How well do first-principles methods describe NaC6O2Br4 (P21/c)?

Volume. Calculations give 17.48 Å³/atom with r2SCAN+rVV10. Experiment gives 17.77 Å³/atom (100 K, diffraction).